{"formula": "As", "case": "two-dimensional (2D) nanosheet, uniaxial strain of +2% in the sheet plane, transverse to the shortest primitive vector", "xc": "revTPSS", "calculated VBM–CBM gap [eV]": 0.74}
{"formula": "CaI2", "sg": "P4_2/mnm", "xc": "HSE06@PBE", "calculated VBM–CBM gap [eV]": 4.59, "expt.": "CaI2 (P-3m1): band gap = 6.0 eV"}
{"formula": "CoTe2Zn", "sg": "P-4m2", "case": "ε_biax = +1.5% in the (001) plane", "xc": "r²SCAN", "calculated VBM–CBM gap [eV]": 0.94}
{"formula": "S2W", "sg": "P6_3/mmc", "case": "ε_biax = +2% in the (0001) plane", "xc": "LDA", "calculated VBM–CBM gap [eV]": 0.79, "expt.": "S2W (layered van der Waals crystal, P63/mmc): band gap = 1.4 eV (300 K, ionic liquid-gated ambipolar transistor transfer curves)"}
{"formula": "Al4B4NP7", "sg": "Cm", "xc": "PBE+D3(BJ)", "calculated VBM–CBM gap [eV]": 0.00}
{"formula": "BiIn5Sb4", "sg": "Imm2", "case": "ε_biax = -1.5% in the (001) plane", "xc": "PBEsol", "calculated VBM–CBM gap [eV]": 0.00}
{"formula": "InAlN2", "sg": "P3m1", "case": "+1% biaxial strain in the (0001) plane", "xc": "PBE0", "calculated VBM–CBM gap [eV]": 2.63, "expt.": "Al0.5In0.5N (alloy, wurtzite, P63mc): optical gap = 2.56 eV (film, sputtered on sapphire, degenerate n-type 10^20-10^21 cm-3, Burstein-Moss shifted)"}
{"formula": "AlAsGaSb", "sg": "P3m1", "case": "ε_biax = -0.8% in the (0001) plane", "xc": "HSE06@PBE", "calculated VBM–CBM gap [eV]": 0.80}
{"formula": "4H-Ge", "case": "ε_biax = +0.75% in the (0001) plane", "xc": "PBE0", "remark": "doubtful: the step to a band edge, which was taken from another method's bands, may not hold here", "calculated VBM–CBM gap [eV]": 0.35}
{"formula": "CGeMgS", "sg": "Pmm2", "xc": "HSE06+D3(BJ)", "calculated VBM–CBM gap [eV]": 1.20}
{"formula": "AlGaInN3", "sg": "Cm", "case": "ε_biax = -1.2% in the (010) plane", "xc": "HSE06@PBE", "calculated VBM–CBM gap [eV]": 2.43}
{"formula": "ZrTiGe2", "sg": "Pmma", "case": "-1% biaxial strain in the (001) plane", "xc": "PBEsol", "calculated VBM–CBM gap [eV]": 0.00}
{"formula": "Ca3PH3", "sg": "Pm-3m", "xc": "HSE06@PBE", "calculated VBM–CBM gap [eV]": 3.42}
{"formula": "Cu3KS4V", "sg": "P-43m", "xc": "PBEsol", "calculated VBM–CBM gap [eV]": 0.00}
{"formula": "Ag9AuIn2", "sg": "P4/mmm", "case": "ε_biax = -1.2% in the (100) plane", "xc": "LDA", "calculated VBM–CBM gap [eV]": 0.00}
{"formula": "Hf2O10Zr3", "sg": "I4/mmm", "case": "ε_biax = +2% in the (001) plane", "xc": "PBE", "calculated VBM–CBM gap [eV]": 3.05}
{"formula": "51R-SiC", "sg": "R3m", "xc": "GFN1-xTB (tight binding)", "calculated VBM–CBM gap [eV]": 2.27, "expt.": "SiC (4H, P63mc): band gap = 3.3 eV (approximate)"}
{"formula": "GaIn5P6", "sg": "Pm", "case": "ε = -4.5% along [010], all other strain components zero", "xc": "LDA", "calculated VBM–CBM gap [eV]": 0.59}
{"formula": "beta-AlGaO3", "case": "ε_biax = -1% in the (001) plane", "xc": "PBE0@PBE", "calculated VBM–CBM gap [eV]": 6.01, "expt.": "AlGaO3 (alloy, R-3c): band gap = 6.45 eV (film, XPS energy-loss onset)"}
{"formula": "Mg2Cd2Se3Te", "sg": "Cm", "case": "+1.2% biaxial strain in the (001) plane", "xc": "WC", "calculated VBM–CBM gap [eV]": 0.91}
{"formula": "TiZn2", "sg": "P6_3/mmc", "case": "ε = -1.5% along [11-20], all other strain components zero", "xc": "TPSS", "calculated VBM–CBM gap [eV]": 0.00}
{"formula": "AgGaOTe", "sg": "R3m", "xc": "PBE", "calculated VBM–CBM gap [eV]": 0.00}
{"formula": "BiKTe2", "sg": "R-3m", "case": "biaxially strained by +1.6% in the (0001) plane, cell otherwise fixed", "xc": "HSE06@PBE", "calculated VBM–CBM gap [eV]": 1.48}
{"formula": "Cd2ZnTe3", "sg": "Cm", "case": "Cm order", "xc": "PBEsol", "calculated VBM–CBM gap [eV]": 0.72}